[SevenNet-l3i5+D3(BJ) (machine-learned potential)] C₂₈H₂₄N₂O₄S₄ (space group P-1), pressurized to 3 GPa: volume per atom = 9 Å³ per atom; vs experimental value: C28H24N2O4S4 (P-1) at ambient pressure: volume = 10.78 Å³/atom (296 K, diffraction)